Calculated properties

Within GGA-PBEsol, CuFeS2 in I-42d is found to have a spin moment per Fe atom of 2.66 μ_B. Experiment gives it an ordered moment of 3.9 μB (chalcopyrite, for Fe). Within HSE06+D3, Pb$_{7}$O$_{7}$BBr$_{3}$ in C2/c is found to have an a-axis length of 15.987 angstrom, a cell length b of 8.866 angstrom, a length of lattice vector c of 21.063 angstrom and a lattice angle β of 97.53 °. Within PBE0, zinc gallate spinel is found to have an ε$_{s}$ of 10.5. In the lab, it shows a static permittivity of 10.5 (microwave Hakki-Coleman resonator). CuBaSeF in P4/nmm was studied in HSE06+D3, where its volume equals 19.5 A^3/atom. Within GGA-PBEsol, ferroelectric tin thiohypodiphosphate is found to have a length of lattice vector c of 11.144 angstrom and a lattice angle β of 124.43 °. Experimentally, Sn2P2S6 (Pc) has a = 9.378, b = 7.488, c = 6.513 Å (ferroelectric monoclinic Pn, Pn setting, x-ray diffraction, on the paper's own axes). Within HSE06, corrected for spin-orbit coupling, defect chalcopyrite mercury thiogallate in I$\bar{4}$ is found to have a ΔE$_{f}$ of -0.67 eV atom⁻¹. Within revPBE+D3, szomolnokite (FeSO$_{4}$·H$_{2}$O) (remark: D3 may have made this false) is found to have an a-axis length of 6.990 angstrom, a cell length b of 7.675 angstrom, a length of lattice vector c of 7.646 angstrom and a lattice angle β of 116.45 °. When it is measured, a = 7.086, b = 7.554, c = 7.78 Å (monoclinic kieserite type (alpha), single crystal, 293 K, C2/c setting, single-crystal XRD, on the paper's own axes). rutile magnesium fluoride in P4$_{2}$/mnm was studied in r2SCAN+rVV10, where its bulk modulus K equals 108 GPa. Experiment gives it a bulk modulus of 100.93 GPa (rutile, polycrystal, 298 K, adiabatic, ultrasonic pulse).